Computed values

LDA (VWN) run on cubic Co-Pt compound CoPt₇ (space group Fm3̄m) (remark: doubtful) finished: magnetic moment = 0.44 μB per atom
N12 run on tetragonal copper indium iodide (CuInI₄) (space group I4̄) (remark: doubtful: it relaxed to a cell whose proportions differ from the given one's by over 8%) finished: cell volume per atom = 45.8 Å³/atom
r2SCAN run on chalcopyrite CuGaSe2 (space group I-42d), at 4 GPa finished: a-axis lattice constant = 5.513 angstrom, c lattice constant = 10.91 angstrom, ρ_calc = 5.830 g/cc, mean nearest-neighbour distance = 2.372 angstrom, distance from gallium to the closest atom in its first coordination shell = 2.395 angstrom, first-shell Ga bond distance (max.) = 2.395 angstrom; vs experiment: CuGaSe2 (I-42d) at ambient pressure: a = 5.6 Å (experimental value quoted from Hahn et al.); CuGaSe2 (chalcopyrite, I-42d) at ambient pressure: density 5.56 g/cm³
PBEsol run on monoclinic Y₄PAsBiSb (space group P2/m) finished: softest optical mode frequency at q = 0 (negative if unstable) = 71.68 cm^-1
r2SCAN run on tetragonal Hf-Al-Pb compound Hf₄AlPb (space group I422) (remark: without LO-TO splitting) finished: maximum zone-center phonon frequency (no LO-TO splitting) = 368 cm^-1
LDA run on BaAl2O4 (space group P6322) finished: calculated bandgap energy = 3.93 eV; vs experiment: BaAl2O4 (P63): optical gap 6.5 eV (roughly, at 10 K, by ultraviolet excitation spectroscopy, on a powder)
r2SCAN run on rhombohedral potassium hexafluorotantalate (space group R3̄m) finished: formation energy = -3.51 eV per atom
HSE06 run on tetragonal In₂GaPAs₂ (space group I4̄m2) (remark: doubtful: it includes the strain energy of another functional's geometry) finished: formation energy = -0.37 eV per atom
HSE06 run on tetragonal Mn-Fe-Ga compound MnFeGa₂ (space group P4/mmm) (remark: doubtful) finished: cell volume per atom = 14.5 Å³/atom
MS-PBEl run on orthorhombic Sr-Ca-Rh-Zn compound SrCaRh₂Zn (space group Imm2) finished: calculated bandgap energy = 0.00 eV
vdW-DF2 run on NbW3 (space group Immm) (remark: doubtful) finished: Fermi-surface average of vF = 7.293 10⁵ m/s
HSE06 run on trigonal titanium tungsten chromium carbide (TiWCrC₃) (space group P3m1), fixed TiWTaC₃ cell finished: magnetic moment = 0.39 μB per atom
HSE06 run on tetragonal NbSiSb (space group P4/nmm) finished: elastic tensor component C33 = 299.8 GPa, elastic tensor component C44 = 118.8 GPa, νH = 0.194, longitudinal wave speed cL in a polycrystal = 6.412 km/s, aggregate shear-wave velocity VS = 3.951 km/s, elastic-constant Debye temperature TD = 495.5 K
HSE12 run on Rh5Sn (space group Cmmm) finished: mean density of states in a window of roughly ±0.2 eV centred on EF = 0.582 states/eV per atom
r2SCAN run on Mg4Se7O (space group R3) finished: ρ_calc = 4.406 g/cc, mean nearest-neighbour distance = 2.268 angstrom, a-axis lattice constant = 8.954 angstrom, c lattice constant = 10.85 angstrom, mean shortest distance from O to any other atom = 1.956 angstrom, mean shortest distance from Se to any other atom = 2.319 angstrom
PET-OMAD-S (machine-learned potential) run on tetragonal Y-Au compound YAu₂ (space group I4/mmm), fixed HfAu₂ cell finished: Hill-averaged shear modulus GH = 62.43 GPa, VRH-averaged elastic modulus E = 169.0 GPa, elastic tensor component C11 = 218.9 GPa, elastic tensor component C12 = 186.0 GPa, elastic tensor component C13 = 147.3 GPa, elastic tensor component C33 = 350.1 GPa
SevenNet-l3i5 (machine-learned potential) run on NbZrTi2N4 (space group Pmm2) finished: Hill-averaged shear modulus GH = 129.6 GPa, VRH-averaged elastic modulus E = 339.9 GPa, νH = 0.312, longitudinal wave speed cL in a polycrystal = 8.464 km/s, aggregate shear-wave velocity VS = 4.426 km/s, elastic-constant Debye temperature TD = 672.3 K
HSE06 run on monoclinic SnSi₃Ge₄ (space group Pm) finished: calculated bandgap energy = 0.86 eV
r²SCAN+SOC run on tetragonal gold copper aluminum telluride (AuCuAl₂Te₄) (space group I4̄2m) finished: formation energy = -0.36 eV per atom
MS1 run on orthorhombic Cu₂CdGeS₂Se₂ (space group Fmm2) (remark: doubtful: it includes the strain energy of another functional's geometry) finished: formation energy = -0.34 eV per atom
HSE06 run on tetragonal potassium sodium platinum hydride (KNa₃Pt₂H₄) (space group P4̄m2) finished: calculated bandgap energy = 2.09 eV
r2SCAN run on tetragonal strontium tin nitride (SrSnN₂) (space group I4̄2d) finished: cell volume per atom = 17.0 Å³/atom
SevenNet-0 (machine-learned potential) run on hexagonal Sr-Ag-Bi compound SrAgBi (space group P6₃mc) finished: softest optical mode frequency at q = 0 (negative if unstable) = 37.29 cm^-1
PBEsol run on MoReS3Te (space group P3m1) (remark: doubtful: it includes the strain energy of another functional's geometry) finished: formation energy = -0.53 eV per atom
HSE06+BSE run on orthorhombic BSeF (space group Amm2), fixed BSF cell finished: electron–hole binding energy of the lowest direct excitonic state = 1.193 eV, photon energy of the first optically allowed exciton resonance = 2.123 eV
HSE06 run on θ-alumina (space group C2/m), -1.5% [010] uniaxial strain finished: calculated bandgap energy = 6.65 eV; vs experiment: unstrained Al2O3 (θ, C2/m): band gap 7.4 eV
PET-MAD-S 1.6 (machine-learned potential) run on monoclinic Sr₂Ca₄TeSe₂S₃ (space group C2) finished: incompressibility = 50 GPa
r2SCAN run on monoclinic magnesium vanadium sulfide (MgV₂S₆) (space group C2/m), biaxial ε∥ = -3%, (001) plane finished: cell volume per atom = 22.3 Å³/atom
PBEsol run on AgAlSnSe4 (space group I-4) finished: softest optical mode frequency at q = 0 (negative if unstable) = 46.82 cm^-1
r²SCAN+rVV10 run on tetragonal Cd₃Zn₂SeTe₄ (space group I4̄m2) finished: calculated min. direct gap = 1.232 eV
HISS run on monoclinic zirconium tin selenide (ZrSnSe₄) (space group P2/m) (remark: doubtful) finished: calculated bandgap energy = 0.40 eV
MACE-MPA-0+D3(BJ) (machine-learned potential) run on monoclinic CaZrP₂O₈ (space group C2/m) (remark: without LO-TO splitting) finished: maximum zone-center phonon frequency (no LO-TO splitting) = 1157 cm^-1